## copper monoselenide (CuSe) in Fm-3m, #225
PBE+D3(BJ) results
DOS within ~0.2 eV of EF: 0.501 states/eV per atom
mean Fermi velocity ⟨vF⟩: 8.435 10⁵ m/s
E − E(P63/mmc): -12.71 meV/atom

## NbWCAs in Pmma
r²SCAN results
DOS within ~0.2 eV of EF: 0.505 states/eV per atom

## MgSc2Al in Fm-3m, #225
LDA results
DOS within ~0.2 eV of EF: 0.673 states/eV per atom
mean Fermi velocity ⟨vF⟩: 3.065 10⁵ m/s

## Cu2InSn in P4/mmm, #123, lattice fixed to that of Ag2InSn
PBE results
remark: doubtful
DOS within ~0.2 eV of EF: 0.387 states/eV per atom

## L12 FePd3 in Pm-3m, #221
r2SCAN+rVV10 results
DOS within ~0.2 eV of EF: 0.597 states/eV per atom
mean Fermi velocity ⟨vF⟩: 3.685 10⁵ m/s
near-EF spin polarization: -50.82 %
largest atomic spin magnetic moment: 3.510 Bohr magnetons
lab value: ordered moment 3 μB (for Fe, neutron diffraction)

## NbMoN2 in P-6m2, #187
WC results
DOS within ~0.2 eV of EF: 0.381 states/eV per atom

## LuCoGa5 in P4/mmm, #123, -3% strain along [001], no Poisson relaxation
PBE results
DOS within ~0.2 eV of EF: 0.301 states/eV per atom
total energy per atom referenced to zero strain: 8.525 meV/atom
uniaxial stress σ (positive in tension): -5.507 GPa

## tetragonal zirconium trialuminide, at p = 10 GPa
r2SCAN+rVV10 results
DOS within ~0.2 eV of EF: 0.242 states/eV per atom

## InNaO in P4/mmm, #123, biaxially strained by +1.5% in the (001) plane, cell otherwise fixed
PBE+SOC results
DOS within ~0.2 eV of EF: 0.221 states/eV per atom
mean Fermi velocity ⟨vF⟩: 5.079 10⁵ m/s

## ordered Ge0.5Sn2.5C in R3m, #160
PBEsol results
DOS within ~0.2 eV of EF: 0.328 states/eV per atom

## RuTiS4 in Cmmm, at 10 GPa
r²SCAN results
DOS within ~0.2 eV of EF: 0.555 states/eV per atom

## VTaSiN in R3m, #160, at p = 1.5 GPa
SCAN results
DOS within ~0.2 eV of EF: 0.893 states/eV per atom
mean Fermi velocity ⟨vF⟩: 3.004 10⁵ m/s

## AlB2-type hafnium diboride
r²SCAN results
DOS within ~0.2 eV of EF: 0.095 states/eV per atom

## PbFe2HfO6 in R32, #155, lattice fixed to that of BaFe2HfO6
PBEsol results
DOS within ~0.2 eV of EF: 0.502 states/eV per atom
largest atomic spin magnetic moment: 2.679 Bohr magnetons

## BaTi2HfO6 in R32, #155
PBEsol results
DOS within ~0.2 eV of EF: 0.413 states/eV per atom
near-EF spin polarization: 36.33 %
largest atomic spin magnetic moment: 0.580 Bohr magnetons

## Ti2PSn in P63/mmc, #194
PBEsol results
DOS within ~0.2 eV of EF: 0.788 states/eV per atom

## Fe2PtPd5 in P4/mmm, #123
LDA (VWN) results
DOS within ~0.2 eV of EF: 1.083 states/eV per atom
near-EF spin polarization: -50.60 %
largest atomic spin magnetic moment: 3.239 Bohr magnetons

## simple cubic elemental tin
PW91 results
remark: doubtful
DOS within ~0.2 eV of EF: 0.601 states/eV per atom

## Au3Ag2In2Sn2 in Imm2, #44
LDA results
DOS within ~0.2 eV of EF: 0.362 states/eV per atom

## zinc blende molybdenum mononitride
PBE+D3(BJ) results
DOS within ~0.2 eV of EF: 1.033 states/eV per atom
mean Fermi velocity ⟨vF⟩: 3.883 10⁵ m/s
E − E(P63mc): 436.4 meV/atom

## B2NAs in C2/m, -2% biaxial strain in the (001) plane
GFN1-xTB (tight binding) results
DOS within ~0.2 eV of EF: 0.089 states/eV per atom
total energy per atom referenced to zero strain: 7.681 meV/atom
avg. in-plane stress (+ = tension): -6.258 GPa

## LaNdCuO4 in I4mm, #107
r²SCAN results
remark: doubtful
DOS within ~0.2 eV of EF: 0.726 states/eV per atom

## Cu4InBi in P-6m2, #187, at p = 12 GPa
PBE results
DOS within ~0.2 eV of EF: 0.312 states/eV per atom

## BaZrTe6 in Amm2, #38, biaxial ε∥ = +1.5%, (001) plane
PBE results
DOS within ~0.2 eV of EF: 0.444 states/eV per atom